Simulation summary

orthorhombic CaCeF6 (space group Pmma) (no spin) was studied in r2SCAN, where its mass per unit volume equals 4.86 g/cm^3 and its cohesive energy equals 5.50 eV/atom. Experimentally, CaCeF6 (hexagonal) has a density of 5.01 g/cm³ (X-ray density).
Within r2SCAN+rVV10, trigonal Pb2GeCl6 (space group P31m) is found to have an E_f of -1.3 eV/atom.
monoclinic Ni2F5 (space group C2/c) was studied in r2SCAN+U, where its mass per unit volume equals 4.41 g/cm^3.
Within r2SCAN, monoclinic Rb7Br9 (space group P2/m) is found to have a mass per unit volume of 3.26 g/cm^3, an energy relative to the most stable decomposition products of 9 meV per atom and a cohesive energy of 2.82 eV/atom.
Within r2SCAN, hexagonal NaAg3Bi2O6 (space group P-6c2) is found to have a mean atomic volume of 17 Å^3/atom.
monoclinic RbCuHfTe3 (space group P2_1/m) was studied in r2SCAN+rVV10, where its magnetic moment equals 0.0 μB per atom.
orthorhombic BaU2Te4 (space group Cmcm) was studied in PBE, where its magnetic moment equals 0.8 μB per atom.
Within r2SCAN, Yb2O2S (space group P-3m1) is found to have an E_f of -3.1 eV/atom.
Within HSEsol, CsAgSe (space group P4/nmm) is found to have a magnetic moment of 0.0 μB per atom.
tetragonal YTh2SiN5 (space group P4/ncc) was studied in G0W0@r2SCAN, before the exciton, where its calculated QP gap E_g (G₀W₀, no e–h interaction) equals 2.99 eV.
orthorhombic BaZnAs (space group Immm) was studied in r2SCAN, where its mean atomic volume equals 28 Å^3/atom.
Within r2SCAN, monoclinic CaFeO2Cl (space group C2/m) is found to have a mass per unit volume of 3.36 g/cm^3, an energy relative to the most stable decomposition products of -15 meV per atom and a cohesive energy of 5.09 eV/atom.
Within r2SCAN, rhombohedral Lu2Fe3Si (space group R-3m) is found to have a mean atomic volume of 16 Å^3/atom.
Within LDA, tetragonal Li2CaSiO4 (space group I-42m) (compare: mixture) is found to have a volume in the local-density approximation of 9.72 Å^3/atom and an E_form calculated within the LDA of -3.016 eV/atom. Experimentally, it has a volume of 10.33 Å³/atom (diffraction).
Within r2SCAN+D4, triclinic (SBrF2)(BF4) (space group P1) is found to have an E_f of -2.1 eV/atom.
tetragonal Mg(ClO2)2·6H2O (space group P4_2/nmc) was studied in r2SCAN+rVV10, where its mean atomic volume equals 11 Å^3/atom.